Calculated properties

* zinc titanium nitride (ZnTiN2) (space group #122), +3.38% shear strain between [001] and [100]: DD-PBE0 computed band gap 2.62 eV
* yttrium scandium carbide (YScC) (space group #10), +1.6% uniaxial strain along [010]: HSE06 computed band gap 0.00 eV
* ordered Sn0.5Si0.5O2 (space group #65), -4.5% biaxial strain in the (001) plane: QSGW computed band gap 6.50 eV
* TiW intermetallic (space group #74): HSE06 computed band gap 0.00 eV
* ordered VW0.5Mo0.5Si2 (space group #25): SOGGA computed band gap 0.00 eV
* Ni3InSn2 (space group Cmmm): HSE06 computed band gap 0.00 eV
* HfMo4Se10 (space group P-3m1): PBEsol+DMFT computed band gap 0.00 eV
* ordered Ba0.5Sr0.5AgGa3 (space group #38): HSE06 computed band gap 0.00 eV
* YSeI (space group #59), -3% biaxial strain in the (001) plane, other dimensions held: optB88-vdW computed band gap 1.87 eV
* tantalum molybdenum nitride (Ta2MoN3) (space group #155), -1% uniaxial strain along [0001]: HISS computed band gap 0.00 eV
* Mo2Ru4AgAl intermetallic (space group #166), -3.6% uniaxial strain along [0001], other dimensions held: LAK computed band gap 0.00 eV
* Sc3AlN4 (space group Cmmm), -1% biaxial strain in the (001) plane: HSE06 computed band gap 1.24 eV
* LuScHfC2 (space group Imm2): HSE06 computed band gap 0.00 eV
* anatase-type SnO2: HSE06 computed band gap 3.41 eV [measured: SnO2 (rutile, P42/mnm): band gap = 3.8 eV (powder, UV-vis-NIR diffuse reflectance)]
* InScSb2S6 (space group #160), -1.5% biaxial strain in the (0001) plane: rVV10 computed band gap 0.57 eV
* ordered MgAuAl0.5Ga0.5 (space group #115): HSE06 computed band gap 0.00 eV
* ordered In0.5Al0.5As0.25Sb0.75 (space group #156): HSE06 computed band gap 0.22 eV
* BaCu2AlS4 (space group I-42m): HSE06 computed band gap 0.00 eV
* orthorhombic perovskite ScLaO3, +1.2% uniaxial strain along [010]: r²SCAN+D3(BJ)-ATM computed band gap 4.51 eV [measured: unstrained ScLaO3 (Pnma): band gap = 6.0 eV (onset of optical conductivity)]
* WC-type NbN, +4.5% shear strain between [11-20] and [1-100]: AM05 computed band gap 0.00 eV [measured: unstrained NbN (Fm-3m): band gap = 0 eV (a metal, no gap)]
* gold indium telluride (AuInTe2) (space group #1): DSH computed band gap 1.67 eV
* CsK2P (space group Fm-3m), on the lattice of RbK2P: HSE06 computed band gap 2.19 eV
* titanium indium nitride (Ti2InN) (space group #160), on the lattice of Hf2InN: GGA-PBEsol computed band gap 0.00 eV [measured: unstrained Ti2InN (Cr2AlC type, P63/mmc): band gap = 0 eV (a metal, no gap)]
* MgBiO3 (space group R-3): HSE06 computed band gap 2.01 eV
* Ni2In3 (space group P-3m1), +1% biaxial strain in the (11-20) plane: WC computed band gap 0.00 eV
* Ca2CdWO6 (space group I4/m), at 6 GPa: GGA-PBEsol computed band gap 2.75 eV
* platinum nickel oxide (PtNi3O6) (space group #146): r²SCAN+rVV10 computed band gap 0.56 eV
* ordered Ta0.5Nb1.5GaB (space group #8): HISS computed band gap 0.00 eV
* Lu2TiO5 (space group Cmcm): HSE06 computed band gap 4.80 eV
* Ca6Se3O2 (space group C2/m), -0.5% biaxial strain in the (001) plane: r²SCANh computed band gap 0.69 eV
* B19 IrW (space group #51), +1.5% biaxial strain in the (100) plane, other dimensions held: HSE06 computed band gap 0.00 eV
* CuGePS (space group #160), +2.25% shear strain between [1-100] and [11-20]: HISS (remark: doubtful) computed band gap 0.85 eV